{"formula": "wurtzite GaP", "sg": "P6₃mc", "case": "+0.75% biaxial strain in the (0001) plane", "xc": "LDA", "cell volume per atom [Å³/atom]": 20.3, "experimental value": "unstrained GaP (F-43m): volume 20.24 Å³/atom (diffraction)"}
{"formula": "CGeSi₂", "sg": "P-4m2", "xc": "MACE-MPA-0 (machine-learned potential)", "remark": "doubtful: it relaxed to a cell whose proportions differ from the given one's by over 8%", "cell volume per atom [Å³/atom]": 14.9}
{"formula": "Fe₂HfO₆Pb", "sg": "R3", "xc": "SevenNet-l3i5 (machine-learned potential)", "cell volume per atom [Å³/atom]": 12.5}
{"formula": "AgCr₂Te₄", "sg": "Fd-3m", "case": "-0.5% biaxial strain in the (001) plane", "xc": "PBEsol", "cell volume per atom [Å³/atom]": 25.5, "experimental value": "unstrained AgCr2Te4 (Fd-3m): volume 26.25 Å³/atom (diffraction)"}
{"formula": "GeHfO₄", "sg": "Cmmm", "xc": "SevenNet-l3i5 (machine-learned potential)", "cell volume per atom [Å³/atom]": 11.2, "experimental value": "GeHfO4 (I41/a): volume 10.34 Å³/atom (diffraction)"}
{"formula": "Ba₂Cl₂CoO₆Se₂", "sg": "Pnnm", "xc": "MACE-MPA-0 (machine-learned potential)", "cell volume per atom [Å³/atom]": 18.7, "experimental value": "volume 17.72 Å³/atom (293 K, diffraction)"}
{"formula": "YInAlN3", "sg": "Imm2", "xc": "PBEsol", "cell volume per atom [Å³/atom]": 11.8}
{"formula": "NbSSe₃Ta", "sg": "P3m1", "xc": "PBE+D3(BJ)", "cell volume per atom [Å³/atom]": 20.8}
{"formula": "Cu15Al4", "sg": "P4/mmm", "case": "+3% biaxial strain in the (001) plane", "xc": "EAM (force field)", "cell volume per atom [Å³/atom]": 12.6}
{"formula": "AgCs₂I₆Sb", "sg": "P4/mmm", "case": "at 6 GPa", "xc": "MACE-MPA-0 (machine-learned potential)", "cell volume per atom [Å³/atom]": 36.8}
{"formula": "C₂TaTi", "sg": "R-3m", "xc": "PBE", "cell volume per atom [Å³/atom]": 10.7}
{"formula": "Cd₃Mg₃S₅Se", "sg": "P3m1", "xc": "r²SCAN", "cell volume per atom [Å³/atom]": 24.6}
{"formula": "ordered Ba₀.₅Ca₀.₅F₂", "sg": "P4/mmm", "case": "+3% biaxial strain in the (001) plane", "xc": "LDA", "cell volume per atom [Å³/atom]": 15.9}
{"formula": "RuSe₂", "sg": "Pnnm", "xc": "SevenNet-l3i5+D3(BJ) (machine-learned potential)", "cell volume per atom [Å³/atom]": 18.1, "experimental value": "RuSe2 (Pa-3): volume 17.41 Å³/atom (diffraction)"}
{"formula": "Cd₂Cu₂HgMgO₆", "sg": "Cm", "xc": "PBEsol", "cell volume per atom [Å³/atom]": 13.7}
{"formula": "TlBPAs", "sg": "R3m", "xc": "PBEsol", "cell volume per atom [Å³/atom]": 19.7}
{"formula": "Pb₂Rh₃Se₂", "sg": "R-3m", "case": "at 2 GPa", "xc": "PBEsol", "cell volume per atom [Å³/atom]": 19.1}
{"formula": "Gd2Pd2Ge", "sg": "Fdd2", "xc": "PBE+U", "cell volume per atom [Å³/atom]": 21.4}
{"formula": "Sn4Si4C5Ge3", "sg": "P3m1", "case": "-1.2% biaxial strain in the (0001) plane", "xc": "rev-vdW-DF2", "cell volume per atom [Å³/atom]": 17.0}
{"formula": "NbO₆Sr₂Ti", "sg": "P4/mmm", "case": "-1% biaxial strain in the (001) plane", "xc": "PBEsol", "cell volume per atom [Å³/atom]": 12.2}
{"formula": "TiSn2S3Se3", "sg": "P3m1", "xc": "rev-vdW-DF2", "cell volume per atom [Å³/atom]": 23.3}
{"formula": "AlN₃Sc₂", "sg": "Immm", "xc": "PET-OMat-S (machine-learned potential)", "cell volume per atom [Å³/atom]": 10.6}
{"formula": "Br₂CdGeO₂", "sg": "Pmm2", "case": "at 1.5 GPa", "xc": "PBE+D3(BJ)", "cell volume per atom [Å³/atom]": 18.3}
{"formula": "MoWZr", "sg": "Imma", "xc": "MACE-MPA-0 (machine-learned potential)", "cell volume per atom [Å³/atom]": 18.5}